Computed values

[r2SCAN+rVV10] tetragonal cadmium diphosphide (P43212, No. 96): volume = 20.1 Å³ per atom; vs measured: CdP2 (Pna21): volume 23.07 Å³/atom (diffraction)